According to GGA-PBE, tetragonal VTlCs2S4 (I-42m) has an enthalpy of formation of -1.00 eV atom⁻¹.
According to r²SCAN, cubic AgLiSe (P-43m) has an enthalpy of formation of -0.76 eV atom⁻¹.
According to r²SCAN, tetragonal silver tetrafluoroaurate (P4/mcc) has an enthalpy of formation of -1.24 eV atom⁻¹.
At the r²SCAN level, tetragonal Rh2LaB2C (I4/mmm) shows an enthalpy of formation of -0.67 eV atom⁻¹.
According to r²SCAN, tetragonal NiVP (P4/nmm) has an enthalpy of formation of -0.76 eV atom⁻¹.
According to r²SCAN, monoclinic CdAgF4 (P21/c) has an enthalpy of formation of -1.87 eV atom⁻¹.
At the r²SCAN level, triclinic OsFe2Na5O8 (P-1) shows an enthalpy of formation of -1.63 eV atom⁻¹.
According to r²SCAN, tetragonal Pd2HfMgSb2 (I-42d) has an enthalpy of formation of -0.78 eV atom⁻¹.
According to GGA-PBE, cubic Fe2Ti (Fd-3m) (non-spin-polarized) has an enthalpy of formation of -0.23 eV atom⁻¹. In the lab, Fe2Ti (P63/mmc) shows a formation enthalpy of -87.4 kJ/mol.
At the r²SCAN level, CsCl-type HgLa shows an enthalpy of formation of -0.58 eV atom⁻¹.
At the r²SCAN level, hexagonal SnGaNiMn2 (P-6m2) shows an enthalpy of formation of -0.25 eV atom⁻¹.
At the GGA-PBE level, monoclinic Ti2UO6 (C2/m) shows an enthalpy of formation of -3.11 eV atom⁻¹. In the lab, it shows a formation enthalpy of -2978 kJ/mol, or -3.429 eV per atom (for the composition U₀.₉₇Ti₂.₀₃O₆, at 298 K, by oxide melt solution calorimetry).
At the r2SCAN+rVV10 level, CoSO3·H2O (P21/c) shows an enthalpy of formation of -1.18 eV atom⁻¹.
According to r²SCAN, ThMgAl (Imma) has an enthalpy of formation of -0.22 eV atom⁻¹.
At the HSE level, hexagonal gallium(II) oxide (P63/mmc) shows an enthalpy of formation of -1.51 eV atom⁻¹.
According to HSEsol, tetragonal Cu2SrSiTe4 (I-42m) has an enthalpy of formation of -0.56 eV atom⁻¹.
At the r2SCAN+rVV10 level, LiBaCl3 (Cmcm) shows an enthalpy of formation of -2.63 eV atom⁻¹.
At the r2SCAN+rVV10 level, monoclinic CoAlO4H2 (P21/m) shows an enthalpy of formation of -1.90 eV atom⁻¹.
According to GGA-PBE, orthorhombic FeCsO2 (Pnma) has an enthalpy of formation of -1.50 eV atom⁻¹.
At the GGA-PBE level, trigonal Nb2PbS2 (P-3m1) shows an enthalpy of formation of -0.60 eV atom⁻¹.
At the r²SCAN level, TaCoGe (Pnma) shows an enthalpy of formation of -0.36 eV atom⁻¹.
According to r²SCAN, tetragonal Os2MgSi2 (I4/mmm) has an enthalpy of formation of -0.32 eV atom⁻¹.
According to GGA-PBE, tetragonal CdK2O2 (I4/mmm) has an enthalpy of formation of -1.13 eV atom⁻¹.
At the optB86b-vdW level, SnICl (Pnma) shows an enthalpy of formation of -0.88 eV atom⁻¹.
According to r²SCAN, RbSc(SO4)2 (C2/m) has an enthalpy of formation of -2.22 eV atom⁻¹.
At the r2SCAN+U level, Cs4Fe3O6(O2)3 (P-1) shows an enthalpy of formation of -1.27 eV atom⁻¹.
According to r²SCAN, hexagonal U5CS3 (P63/mcm) (non-spin-polarized) has an enthalpy of formation of -0.79 eV atom⁻¹.
According to r²SCAN, tetragonal Ru4KO8 (I4/m) has an enthalpy of formation of -1.27 eV atom⁻¹.
At the r²SCAN level, cubic Sc7As9 (Fm-3m) shows an enthalpy of formation of -1.30 eV atom⁻¹.
According to GGA-PBE, cubic Pd3SrO4 (Pm-3n) has an enthalpy of formation of -1.13 eV atom⁻¹.
At the r²SCAN level, tetragonal Cr5MnS8 (I-4m2) shows an enthalpy of formation of -1.04 eV atom⁻¹.
According to r²SCAN, Lu2(O2)3 (P63/mmc) has an enthalpy of formation of -1.82 eV atom⁻¹.